Computed values

| Formula | Symmetry | Case | expt. | Functional | Remark | Result |
|---|---|---|---|---|---|---|
| rhombohedral CsGeCl3 | R3m, #160 | - | - | r²SCAN and r²SCAN+rVV10 | - | n (E ⊥ c) 1.996; refractive index for light polarized along the c axis 1.947 |
| NaAuI4O12 | P1, #1 | conduction electrons | - | r²SCAN + SOC | - | thermopower S with 1e+18 carriers/cm³ at 300 K -723 μV/K; thermopower S with 1e+19 carriers/cm³ at 300 K -524 μV/K; thermopower S with 1e+20 carriers/cm³ at 300 K -327 μV/K; thermopower S with 1e+21 carriers/cm³ at 300 K -131 μV/K |
| Cd3Zn2TeSe4 | Imm2 | - | - | r²SCAN and r²SCAN+rVV10 | signs depend on the cell's orientation | Pockels coefficient r42 3.42 pm/V; Pockels coefficient r23 3.38 pm/V; Pockels coefficient r51 -2.79 pm/V; Pockels coefficient r13 -2.57 pm/V; Pockels coefficient r33 0.66 pm/V |
| CuYS2 | Pnma, #62 | - | - | r2SCAN | - | average vibrational frequency of the yttrium atoms 143 cm⁻¹; average vibrational frequency of the copper atoms 101 cm⁻¹; average vibrational frequency of the sulfur atoms 244 cm⁻¹ |
| Cr2CoSe3S | Cm, #8 | - | - | r²SCAN and HSE06 | signs depend on the cell's orientation | e11 coefficient 0.00 C/m²; e12 coefficient -0.07 C/m²; e13 coefficient 0.07 C/m²; e15 coefficient 0.08 C/m²; e24 coefficient 0.01 C/m²; e26 coefficient 0.02 C/m² |
| In3AsSe2S | Pmn21, #31 | - | - | r²SCAN+rVV10 and r²SCAN | - | C44 19.2 GPa; C55 22.7 GPa; C66 5.1 GPa |
| Ba4InNbO8 | Cmmm | electrons | - | r²SCAN + SOC | - | thermopower S with 1e+18 carriers/cm³ at 300 K -538 μV/K; thermopower S with 1e+19 carriers/cm³ at 300 K -342 μV/K; thermopower S with 1e+20 carriers/cm³ at 300 K -161 μV/K; thermopower S with 1e+21 carriers/cm³ at 300 K -70 μV/K |
| BaNd2ZnO5 | I4/mcm | - | - | r2SCAN | 4f levels left out | theoretical direct gap E_g^dir 3.73 eV |
| Ga2Pt2ScY | P-3m1, #164 | - | - | PBEsol + SOC | - | ρ (I ∥ a) at 300 K 38 μΩ·cm; c-axis resistivity at 300 K 33 μΩ·cm |
| laurionite-type PbOHBr | - | conduction electrons | - | HSE06 + SOC | - | (PF/τ)_max (300 K) 10 ×10¹⁰ W/(m K² s); (PF/τ)_max (600 K) 21 ×10¹⁰ W/(m K² s); (PF/τ)_max (900 K) 30 ×10¹⁰ W/(m K² s) |
| Sr2Sn3O8 | P63mc | - | - | r2SCAN | - | constant-volume specific heat (Cv, 298 K) 0.388 J/g·K |
| GaLaOSe2 | Pca21, #29 | - | - | r²SCAN + SOC | - | intrinsic a-axis conductivity normalised by the relaxation time τ at 900 K 3e-05 ×10¹⁸ per Ω m s; σ_bb/τ at zero doping and T = 900 K 7.8e-06 ×10¹⁸ per Ω m s; undoped electrical conductivity over relaxation time along the c axis at 900 K 2.9e-05 ×10¹⁸ per Ω m s |
| CrScS3 | R-3, #148 | evaluated at temperature T = 300 K | - | r2SCAN | - | grain-interior phonon thermal conductivity parallel to a at 100 nm grain size 5.3 W/m·K; b-axis κ_ph within one 100 nm crystallite 5.3 W/m·K; lattice thermal conductivity along the c axis within a single 100 nm grain 6.5 W/m·K |
| NaZnSiO4H | P212121, #19 | evaluated at temperature T = 300 K | - | r2SCAN | - | grain-interior phonon thermal conductivity parallel to a at 100 nm grain size 1.9 W/m·K; b-axis κ_ph within one 100 nm crystallite 1.5 W/m·K; lattice thermal conductivity along the c axis within a single 100 nm grain 1.6 W/m·K |
| BeHg4Se5 | I-4, #82 | conduction electrons | - | r²SCAN + SOC | The undoped crystal's own electrons and holes change the coefficient by 10 μV/K or more up to 10¹⁸ per cm³ at 600 K and up to 10¹⁹ at 900 K, and the second set's often at heavier doping and lower temperature too. Those values hang on the gap, and on giving electrons and holes the same relaxation time. r2SCAN usually makes a gap too narrow. HSE06 gives these bands a gap of 0.50 eV | thermopower S with 1e+18 carriers/cm³ at 900 K -87 μV/K; thermopower S with 1e+19 carriers/cm³ at 900 K -102 μV/K |
| Nb2SnC MAX phase | P63/mmc | - | Debye temperature 324 K (calorimetric, heat capacity at 4-15 K) | r2SCAN | - | phonon cutoff frequency 622 cm⁻¹; average phonon frequency 264 cm⁻¹; Debye temperature from the mean lattice vibrational frequency 506 K; maximum phonon gap 263 cm⁻¹; vibrational energy at 0 K 49.0 meV/atom; constant-volume specific heat (Cv, 298 K) 0.267 J/g·K |